DFT results

| Compound | Space group | Case | Method | Remark | Result | expt. |
|---|---|---|---|---|---|---|
| Ta2Se3 | P21/m | (010) surface, 10.1 Å film | DFT-HSE06 | doubtful: it includes the strain energy of another functional's geometry | surface energy σ 0.66 J m⁻² | - |
| Ba₅As₂P | Ama2 | - | PET-MAD-S 1.6 (machine-learned potential) | - | cell volume per atom 37.1 A^3/atom | - |
| CeTe2 | P4/nmm | - | DFT-HSE06 | - | maximum atom-resolved spin moment 1.023 Bohr magnetons | ordered moment 0.98 μB (for Ce, neutron powder diffraction) |
| wurtzite indium(III) arsenide | P6₃mc | niobium-on-indium substitution, 1 in 18 | DFT (LDA) | doubtful: the moment doesn't fit the electron count, so bands are partly filled on this k-mesh | net μ_spin per cell 1.613 Bohr magnetons; maximum atom-resolved spin moment 0.894 Bohr magnetons | - |
| Zn₂Rh₃Sb | P-3m1 | - | DFT-r2SCAN | - | cell volume per atom 14.5 A^3/atom | - |
| Cd4HgS4Te | Cm | (010) surface, 6.3 Å film | HISS | - | calculated minimum direct band gap 2.718 eV | - |
| SnNiCuAg | Ama2 | - | vdW-DF-cx | - | average DOS within approximately ±0.2 eV of the Fermi level 0.399 states/eV per atom | - |
| Ga₃NiCo₂ | P4/mmm | (110) surface, 3.9 Å film | DFT-PBEsol | - | work function 4.75 eV | - |